Simulation summary

1. tetragonal In3Ir4Fe in P4/mmm, +1.2% equibiaxial strain in (001): LDA density of states within about 0.2 eV of the Fermi energy 0.537 states/eV per atom, spin polarization P close to the Fermi level -27.93 %, largest local spin magnetic moment μ_spin 3.123 Bohr magnetons, element-resolved orbital moment for the most magnetic element 0.109 Bohr magnetons, strain-induced change in total energy 2.733 meV atom⁻¹, average of the two in-plane principal stresses (tension taken as positive) 2.206 GPa
2. orthorhombic PbCu2SeTe2 in Cmc21: SevenNet-0 (machine-learned potential) V/N 29 Å³ per atom
3. monoclinic C5FeO5 in C2/c: HSE06+D3 V/N 16 Å³ per atom [observed: volume 16.01 Å³/atom (diffraction)]
4. trigonal ordered MgS0.25Se0.75 in P3m1: PET-OMat-S (machine-learned potential) C44 14.79 GPa, Poisson's ratio (Voigt–Reuss–Hill average) 0.350, polycrystalline P-wave velocity 4.826 km s⁻¹, transverse wave speed cT in a polycrystalline solid 2.319 km s⁻¹, Debye temperature (elastic) 262.3 K